GaVO₄ (gallium vanadate) (space group I4̄m2, No. 119)
functional: GGA-PBE
remark: doubtful
electron band mass: 0.44 m₀

TaCd₃ intermetallic (space group Pm3̄m, No. 221)
functional: SevenNet-0 (machine-learned potential)
V/N: 20.1 Å3/atom

LaYO₃ (lanthanum yttrium oxide) (space group P3̄m1, No. 164), (0001)-plane biaxial strain: +3.6%
functional: LDA
V/N: 14.5 Å3/atom

Li₄BaSe₂I₂ (space group P4/mmm, No. 123)
functional: MACE-MPA-0 (machine-learned potential)
remark: without LO-TO splitting
ω_max(Γ): 374 cm⁻¹

Zr2Mo2C3Si (space group P63mc), -1% uniaxial strain along [0001]
functional: GGA-PBEsol
V/N: 12.5 Å3/atom

Cu (copper)
functional: optB86b-vdW
V/N: 11.6 Å3/atom
observed: volume = 11.49 Å³/atom (180 K, diffraction)

ordered Si₀.₅Sn₀.₅ (space group P3̄m1, No. 164)
functional: TPSS
remark: doubtful
average DOS within approximately ±0.2 eV of the Fermi level: 0.280 states/eV per atom

SiF₄ (silicon tetrafluoride) (space group I4/mmm, No. 139), at p = 2 GPa
functional: PBE+D3(BJ)
hole conductivity effective mass (directional harmonic mean): 2.289 m₀

LiInTe₂ (lithium indium telluride) (space group P3m1, No. 156), +2.25% equibiaxial strain in (0001), other strain components zero
functional: GGA-PBE
strain energy per atom: 6.689 meV per atom
average of the two in-plane principal stresses (tension taken as positive): 1.232 GPa

ordered Mg₀.₁Cd₀.₁Zn₀.₈Se (space group P3m1, No. 156)
functional: r²SCAN
a: 4.047 Å
cell length c: 33.38 Å
density: 5.085 g/cm^3
nearest-neighbor distance averaged over all atoms: 2.468 Å

ordered PtS₁.₅Se₀.₅, 2D sheet
functional: rSCAN
remark: doubtful
ionisation energy: 6.22 eV

In5AlAs6 (space group P3m1)
functional: GGA-PBE
V/N: 28.6 Å3/atom

SnMoTeO₈ (space group P3m1, No. 156)
functional: r²SCAN
theoretical VBM–CBM gap: 2.10 eV

beta-lithium antimonide
functional: GGA-PBE
lowest q = 0 optical phonon frequency ν_opt (minus sign if imaginary): 168.2 cm⁻¹

terbium nickel boride TbNi₁₂B₆ (space group R3̄m, No. 166)
functional: GGA-PBE
a: 9.475 Å
cell length c: 7.367 Å

ordered In₀.₈Ga₀.₂P (space group Cm, No. 8), (010)-plane biaxial strain: -1.5%
functional: LDA
a: 13.26 Å
length of lattice vector b: 4.103 Å
cell length c: 9.805 Å
density: 4.885 g/cm^3
nearest-neighbor distance averaged over all atoms: 2.434 Å
distance from indium to the closest atom in its first coordination shell: 2.494 Å

SiO₂ (silica) (space group C2/c, No. 15)
functional: GGA-PBE
minimum distance from Si to any other atom: 1.616 Å

vanadium tantalum carbide VTaC₂ (space group P6̄, No. 174)
functional: GGA-PBEsol
remark: doubtful: the average over energy may be far from the value at the Fermi level itself, and can even change the other way
average DOS within approximately ±0.4 eV of the Fermi level: 0.489 states/eV per atom

yttrium gallium nitride YGaN₂ (space group R3̄m, No. 166), at the lattice parameters of ScGaN₂
functional: GGA-PBE
nearest-neighbor distance averaged over all atoms: 2.163 Å
average Y-site bond length (6 nearest neighbors): 2.273 Å

TiTaRuAg intermetallic (space group F4̄3m, No. 216), at p = 2 GPa
functional: GGA-PBE
a: 6.389 Å
density: 11.15 g/cm^3
nearest-neighbor distance averaged over all atoms: 2.766 Å
average Ag-site bond length (8 nearest neighbors): 2.766 Å

VPtS₂Se₂, 2D sheet
functional: HSE
remark: doubtful: this k-mesh is coarse for a metal
electron work function: 6.10 eV

strontium lead zirconium oxide SrPbZr₂O₆ (space group Pmm2, No. 25)
functional: MACE-MPA-0 (machine-learned potential)
compression modulus: 127 GPa

ZrSSe (space group P3m1), on the lattice of SnSSe
functional: PBE+D3(BJ)
nearest-neighbor distance averaged over all atoms: 2.631 Å
average Zr-site bond length (6 nearest neighbors): 2.631 Å

Ge2SnSe2Te (space group I4/mmm)
functional: LDA
ΔE_f: -0.16 eV atom⁻¹

ordered AlP₀.₅As₀.₅ (space group R3m, No. 160), +3% uniaxial strain parallel to [0001]
functional: GGA-PBEsol
theoretical VBM–CBM gap: 1.13 eV

RuAl₂ intermetallic (space group I4/mmm, No. 139), (001)-plane biaxial strain: -0.5%
functional: GGA-PBEsol
lowest q = 0 optical phonon frequency ν_opt (minus sign if imaginary): 253.8 cm⁻¹

TiTaW₂ intermetallic (space group P4/mmm, No. 123)
functional: EAM (force field)
remark: without LO-TO splitting
ω_max(Γ): 273 cm⁻¹

lead mercury selenide PbHgSe₂, 2D sheet
functional: HSE03
theoretical E_g^dir: 0.896 eV

Se₅Te (space group C2, No. 5)
functional: r2SCAN+D3(BJ)
hole conductivity effective mass (directional harmonic mean): 0.201 m₀

lanthanum scandium tantalum oxide LaScTa₂O₈ (space group Cm, No. 8)
functional: GGA-PBEsol
ΔE_f: -3.23 eV atom⁻¹

rutile-type manganese(II) fluoride
functional: r²SCAN
theoretical VBM–CBM gap: 3.07 eV
observed: band gap = 9.0 eV (rutile)

Mo (molybdenum)
functional: GGA-PBE
V/N: 15.9 Å3/atom
observed: volume = 15.57 Å³/atom (diffraction)